- CuO [Pbam, orthorhombic]: r2SCAN+U V/N 10.4 Å^3/atom [measured: CuO (C2/c): volume = 10.13 Å³/atom (diffraction)]
- Y2Fe4AlSi3 [Amm2, orthorhombic]: r2SCAN max. atomic moment 2.58 μ_B, saturation magnetic polarisation J_s 0.70 T, abs(P(E_F)) 6 %, magnetic energy difference ΔE = E_other − E_FM (lowest-energy other order) 6 meV per magnetic atom